Simulation summary

formula  symmetry  theory  cell volume per atom [Å3/atom]  lab value
Mg4Pt2PdAg  R-3m  DFT-PBEsol  16  -
tetragonal Rb2PdH4  I4/mmm, No. 139  SCAN  21  Rb2PdH4 (P42/mnm): volume 20.60 Å³/atom (diffraction)
cubic ScHfIrCu  F-43m, No. 216  r2SCAN+D3(BJ)  17  -
cubic ScZrZn2  Fm-3m, No. 225  DFT-r2SCAN  18  -
Cs2KCrBr6  Fm-3m  DFT-r2SCAN  36  -
cubic SnF3  Fm-3m, No. 225  DFT-r2SCAN  21  -
TiNb4C4  I4/m  r2SCAN+SOC  12  -
tetragonal MgHgSi2P4  I-4, No. 82  DFT-HSE06  21  -
orthorhombic Ta3Cu2AuZn6  Cmmm, No. 65  DFT-PBEsol  14  -
Sc2CoSiGe  C2/m  DFT-PBEsol  16  -
tetragonal Ba3Mg4La  P4/mmm, No. 123  DFT-PBEsol  37  -
tetragonal CuAl2AsSe2  I-4m2, No. 119  DFT-r2SCAN  22  -
orthorhombic V6NiPt3  Amm2, No. 38  DFT-r2SCAN  14  -
V3C  Pmmn  r2SCAN+D3(BJ)  11  -
tetragonal Pt4Cu  I4/m, No. 87  CHGNet 0.3.0 (machine-learned potential)  15  -
cubic TiRhAs  F-43m, No. 216  DFT-PBEsol  16  TiRhAs (Pnma): volume 14.88 Å³/atom (diffraction)
monoclinic ordered WS0.5Te1.5  Pm, No. 6  rev-vdW-DF2  25  -
rhombohedral La2YScO6  R3, No. 146  r2SCANh  15  -
tetragonal Sc2CoIn  P4/mmm, No. 123  DFT-PBEsol  18  -
orthorhombic AgCd2InSe4  Fmm2, No. 42  PET-OMat-S (machine-learned potential)  29  -
monoclinic Sc6Te5  C2/m, No. 12  DFT-HSE06  25  -
trigonal BaSc2S3  P-3m1, No. 164  optB88-vdW  22  -
tetragonal BaMn2PAs  I4mm, No. 107  MACE-MPA-0 (machine-learned potential)  19  -
rhombohedral Lu6TeO12  R-3, No. 148  HSE06+D3  13  -